Calculated properties

| compound | symmetry | method | bulk elastic modulus [GPa] | measured |
|---|---|---|---|---|
| AuAlS2 | Pccm | optB88-vdW | 28 | - |
| NbMo4 | R-3m | PET-OMat-S (machine-learned potential) | 234 | - |
| K4SSe | P4/mmm | DFT-PBEsol | 19 | - |
| WTi2Si6 | C222 | DFT-PBEsol | 180 | - |
| CaRhP | P63/mmc | DFT-PBEsol | 98 | - |
| KIrSe2 | P-3m1 | GAM | 52 | - |
| YAgZnAl2 | I4mm | MACE-MPA-0 (machine-learned potential) | 85 | - |
| ZnNi2Cu3 | P6/mmm | DFT-HSE06 | 126 | - |
| CoNi5Mg2C2 | I4/mmm | SevenNet-0 (machine-learned potential) | 145 | - |
| Co8RhPt | P4/m | PET-OMat-S (machine-learned potential) | 145 | - |
| magnesium boronitride (Mg3BN3) | P4/mmm | DFT-PBEsol | 119 | - |
| chalcopyrite MgSiN2 | I-42d | DFT-PBEsol | 180 | MgSiN2 (Pna21): bulk modulus 184 GPa (powder) |